With r2SCAN, we obtain for Nb2Si3C5 (space group No. 119) (-3.6% (001) biaxial strain) an atomic volume of 11.4 A^3/atom.
With PBEsol, we obtain for Co5Ti (space group No. 8) (+0.75% (010) biaxial strain) a distance from Ti to its farthest first-shell neighbor of 2.580 angstrom and a strain component in the direction normal to (010) of -0.809 %.
With SevenNet-l3i5 (machine-learned potential), we obtain for Au2CdSiSe3Te (space group Cm) (at 0.5 GPa) a Hill-averaged shear modulus G_H of 8.65 GPa, a VRH Young's modulus of 22.97 GPa, a Poisson's ratio ν_H in the Hill approximation of 0.327, a polycrystalline longitudinal elastic wave velocity v_l of 2.235 km/s, a shear sound speed (polycrystalline) of 1.132 km/s and an elastic Debye temperature θ_D of 125.0 K.
With MGGAC, we obtain for ZnAu5Ag4 (space group No. 10) (uniaxial strain ε = +1% along [100]) a density of states N(E) averaged over approximately E_F ± 0.2 eV of 0.263 states/eV per atom.
With vdW-DF2, we obtain for Hf3Te2 (space group No. 139) (uniaxial strain ε = +0.75% along [100]) a density of states N(E) averaged over approximately E_F ± 0.2 eV of 0.650 states/eV per atom, an energy relative to the unstrained structure of 0.382 meV/atom and a uniaxial tensile stress (negative in compression) of 0.625 GPa.
Calculations on ZnPb2SSe2 (space group No. 36) with HLE16 yield a harmonic average of the effective mass of holes over crystal directions of 0.586 m0.
Calculations on layered LiCrO2 (space group R-3m) (-0.8% uniaxial strain along [0001]) with r2SCAN (remark: not the ground state) yield a calculated band gap E_g of 2.19 eV.
Calculations on LaCoZn6 (space group P4/mmm) with PBEsol (remark: not the ground state) yield a density of states N(E) averaged over approximately E_F ± 0.2 eV of 0.863 states/eV per atom, a spin polarization around the Fermi energy of -18.62 % and a highest spin moment of any atom of 0.714 Bohr magnetons.
With LDA, we obtain for Pb2AlNbO6 (space group Fm-3m) a formation energy of -2.49 eV atom⁻¹.
Calculations on C14H16Cu2N8S4 (space group No. 2) (at p = 2 GPa) with HSE06+D3(BJ) (remark: doubtful: the cell isn't fully relaxed) yield a net spin moment of 0.05 μ_B/atom.
With MACE-MPA-0 (machine-learned potential), we obtain for CuCsBr3 (space group No. 139) a stiffness matrix element C11 of 22.26 GPa, a stiffness matrix element C12 of 10.04 GPa, a stiffness matrix element C13 of 4.68 GPa, a stiffness matrix element C33 of 20.94 GPa and a stiffness matrix element C44 of 6.41 GPa.
With optB88-vdW, we obtain for Y2O2Te (space group No. 139) an atomic volume of 19.3 A^3/atom.
With r2SCAN, we obtain for hcp Mg (space group P63/mmc) (+1% biaxial strain in the (0001) plane) (remark: doubtful: the k-mesh, or the interpolation on it, may be too coarse) an atomic volume of 22.8 A^3/atom. Measurements on unstrained Mg (P63/mmc) find a volume of 23.79 Å³/atom (diffraction).
With PBEsol, we obtain for GaIn3As4 (space group No. 38) ((001)-plane biaxial strain: +4.5%, cell clamped out of plane) a mean distance to the closest neighbouring atom of 2.630 angstrom, a shortest As–neighbor distance in the first coordination shell of 2.567 angstrom and a distance from As to its farthest first-shell neighbor of 2.765 angstrom.
With TM, we obtain for PtNiGeSi (space group P4mm) an atomic volume of 13.5 A^3/atom.
With optB88-vdW, we obtain for TaMo2W3Al2 (space group C2) an atomic volume of 15.9 A^3/atom.
With HSE06, we obtain for PbCu2BeSe4 (space group No. 121) a calculated band gap E_g of 0.00 eV.
With PBEsol, we obtain for PbNiLuLi (space group No. 216) (+1.5% (001) biaxial strain) an energy relative to the unstrained structure of 3.580 meV/atom and an average in-plane stress (σ_xx + σ_yy)/2 (tensile > 0) of 2.213 GPa.
With r²SCAN+rVV10, we obtain for Co4WTi5 (space group No. 123) an atomic volume of 13.4 A^3/atom.
Calculations on Pb3ZnSe2Te2 (space group Pmm2) with PET-OMAD-S (machine-learned potential) yield a K_0 of 34 GPa.
With PBEsol, we obtain for SnGe4SiN8 (space group Pm) a calculated band gap E_g of 1.90 eV.
Calculations on CoNiFe6 (space group Cmmm) with r²SCAN+rVV10 yield a net spin moment of 2.34 μ_B/atom.
Calculations on In7Te (space group No. 225) (uniaxial strain ε = -0.8% along [111]) with r2SCAN (remark: doubtful: the k-mesh, or the interpolation on it, may be too coarse) yield a density of states N(E) averaged over approximately E_F ± 0.2 eV of 0.349 states/eV per atom, an energy relative to the unstrained structure of 0.278 meV/atom and a uniaxial tensile stress (negative in compression) of -0.426 GPa.
Calculations on MgZn2SeTe2 (space group Immm) with r2SCAN yield a density of states N(E) averaged over approximately E_F ± 0.2 eV of 0.233 states/eV per atom.
Calculations on Ga2Co21B6 (space group No. 225) with r2SCAN yield a net spin moment of 0.89 μ_B/atom.
Calculations on NbNa2CsSe4 (space group No. 121) with PBEsol+DMFT yield a calculated band gap E_g of 1.93 eV.
Calculations on BaAgBr6 (space group R-3m) with PBEsol yield an atomic volume of 30.3 A^3/atom.
Calculations on CoNi2Zn (space group P4/mmm) with PBEsol yield a Poisson's ratio ν_H in the Hill approximation of 0.342.
Calculations on Li7Ag2 (space group P-31m) with LDA yield a K_0 of 34 GPa.
With PBEsol+DMFT, we obtain for Pd5Au (space group Cmmm) a long-time d-shell moment in the paramagnet (maximum over sites) of 0.125 Bohr magnetons, a highest instantaneous on-site magnetic moment of the d electrons of 0.716 Bohr magnetons and a quasiparticle mass enhancement of 1.246.
Calculations on W8Ta2Nb (space group No. 12) with r2SCAN yield an atomic volume of 16.4 A^3/atom.
Calculations on Mn2RuAuSb2 (space group P-4m2) with rMS-RPBEl yield an atomic volume of 20.1 A^3/atom.